First-principles data

r2SCAN+rVV10 run on C3H4CuN3S (P21/c) finished: second-order elastic constant C46 = 2.8 GPa
r2SCAN+rVV10 run on CuZn2GaTe4 (I-42m) finished: second-order elastic constant C11 = 77.5 GPa, second-order elastic constant C12 = 43.5 GPa, second-order elastic constant C13 = 43.5 GPa, second-order elastic constant C33 = 77.6 GPa, second-order elastic constant C44 = 35.8 GPa, second-order elastic constant C66 = 36.1 GPa
r2SCAN+U run on FeV(PO4)2 (P1) finished: second-order elastic constant C24 = -16.5 GPa, second-order elastic constant C25 = -0.8 GPa, second-order elastic constant C26 = -29.6 GPa, second-order elastic constant C34 = -10.7 GPa, second-order elastic constant C35 = -19.9 GPa, second-order elastic constant C36 = -4.4 GPa
r2SCAN+rVV10 run on InS4Y8 (I4/m) finished: second-order elastic constant C16 = 11.3 GPa
DFT-r2SCAN run on Al2GaV2 (C2/c) finished: second-order elastic constant C44 = 28.9 GPa, second-order elastic constant C55 = 84.3 GPa, second-order elastic constant C66 = 57.8 GPa, second-order elastic constant C15 = -16.7 GPa, second-order elastic constant C25 = 2.8 GPa, second-order elastic constant C35 = 15.3 GPa
DFT-r2SCAN run on Ni6InSb (Pmm2) finished: second-order elastic constant C44 = 70.8 GPa, second-order elastic constant C55 = 41.1 GPa, second-order elastic constant C66 = 69.2 GPa
DFT-r2SCAN run on F6HgSr2 (Immm) finished: second-order elastic constant C11 = 122 GPa, second-order elastic constant C12 = 56.6 GPa, second-order elastic constant C13 = 67.5 GPa, second-order elastic constant C22 = 135 GPa, second-order elastic constant C23 = 58.2 GPa, second-order elastic constant C33 = 124 GPa
DFT-r2SCAN run on PtSi3Sr2 (Fmmm) finished: second-order elastic constant C11 = 184 GPa, second-order elastic constant C12 = 28.1 GPa, second-order elastic constant C13 = 56.9 GPa, second-order elastic constant C22 = 107 GPa, second-order elastic constant C23 = 28.2 GPa, second-order elastic constant C33 = 184 GPa
DFT-r2SCAN run on S4Ti5 (I4/m) finished: second-order elastic constant C16 = 3.9 GPa
DFT-r2SCAN run on Ag5Cu2 (I4/mmm) finished: second-order elastic constant C11 = 163 GPa, second-order elastic constant C12 = 75.1 GPa, second-order elastic constant C13 = 105 GPa, second-order elastic constant C33 = 130 GPa, second-order elastic constant C44 = 50.9 GPa, second-order elastic constant C66 = 29.7 GPa
DFT-r2SCAN run on Sr2WN3 (P-1) finished: second-order elastic constant C11 = 120 GPa, second-order elastic constant C12 = 64.4 GPa, second-order elastic constant C13 = 50.8 GPa, second-order elastic constant C22 = 172 GPa, second-order elastic constant C23 = 64.3 GPa, second-order elastic constant C33 = 160 GPa
DFT-r2SCAN run on francisite-type ClCu3ErO8Se2 finished: second-order elastic constant C44 = 28.6 GPa, second-order elastic constant C55 = 43.1 GPa, second-order elastic constant C66 = 31.4 GPa
DFT-r2SCAN run on PRhSc (Pnma) finished: second-order elastic constant C44 = 104 GPa, second-order elastic constant C55 = 101 GPa, second-order elastic constant C66 = 106 GPa
DFT-r2SCAN run on Ba3Ga4O9 (P-1) finished: second-order elastic constant C24 = -8.4 GPa, second-order elastic constant C25 = -11.7 GPa, second-order elastic constant C26 = 2.1 GPa, second-order elastic constant C34 = -6.1 GPa, second-order elastic constant C35 = 0.1 GPa, second-order elastic constant C36 = -2.6 GPa
r2SCAN+U run on BaF6NiSr (P-31c) finished: second-order elastic constant C11 = 89.9 GPa, second-order elastic constant C12 = 55.4 GPa, second-order elastic constant C13 = 47.8 GPa, second-order elastic constant C33 = 52.4 GPa, second-order elastic constant C44 = 31.3 GPa, second-order elastic constant C15 = 7.5 GPa
r2SCAN+U run on AlCoFeO4 (P4_1) finished: second-order elastic constant C11 = 338 GPa, second-order elastic constant C12 = 123 GPa, second-order elastic constant C13 = 166 GPa, second-order elastic constant C33 = 272 GPa, second-order elastic constant C44 = 108 GPa, second-order elastic constant C66 = 64.3 GPa
DFT-r2SCAN run on AlNO2Zn2 (Cmc2_1) finished: second-order elastic constant C44 = 60.0 GPa, second-order elastic constant C55 = 53.3 GPa, second-order elastic constant C66 = 58.3 GPa
r2SCAN+rVV10 run on fluorite-type strontium dichloride finished: second-order elastic constant C11 = 77.3 GPa, second-order elastic constant C12 = 21.1 GPa, second-order elastic constant C44 = 10.4 GPa [expt.: C11 70.2 GPa, C12 17.3 GPa (195 K, ultrasonic pulse echo), C44 9.45 GPa (fluorite, single crystal, 300 K, ultrasonic)]
r2SCAN+U run on Ca2O4V (I-42d) finished: second-order elastic constant C11 = 110 GPa, second-order elastic constant C12 = 62.9 GPa, second-order elastic constant C13 = 57.6 GPa, second-order elastic constant C33 = 137 GPa, second-order elastic constant C44 = 39.5 GPa, second-order elastic constant C66 = 25.7 GPa
DFT-r2SCAN run on Co5Fe2 (C2/m) finished: second-order elastic constant C11 = 327 GPa, second-order elastic constant C12 = 152 GPa, second-order elastic constant C13 = 121 GPa, second-order elastic constant C22 = 291 GPa, second-order elastic constant C23 = 154 GPa, second-order elastic constant C33 = 327 GPa
DFT-r2SCAN run on In4K (I4/mmm) finished: second-order elastic constant C11 = 47.4 GPa, second-order elastic constant C12 = 22.8 GPa, second-order elastic constant C13 = 20.3 GPa, second-order elastic constant C33 = 72.0 GPa, second-order elastic constant C44 = 12.4 GPa, second-order elastic constant C66 = 15.4 GPa
DFT-r2SCAN run on Sc2Se3 (scandium sesquiselenide) (Immm) finished: second-order elastic constant C11 = 125 GPa, second-order elastic constant C12 = 24.6 GPa, second-order elastic constant C13 = 24.3 GPa, second-order elastic constant C22 = 151 GPa, second-order elastic constant C23 = 24.9 GPa, second-order elastic constant C33 = 69.4 GPa
r2SCAN+rVV10 run on GePdTe3 (C2/m) finished: second-order elastic constant C44 = 22.9 GPa, second-order elastic constant C55 = 7.8 GPa, second-order elastic constant C66 = 9.8 GPa, second-order elastic constant C15 = 2.0 GPa, second-order elastic constant C25 = -0.4 GPa, second-order elastic constant C35 = 0.1 GPa
r2SCAN+U+rVV10 run on F6Sn2V (C2/m) finished: second-order elastic constant C46 = 4.2 GPa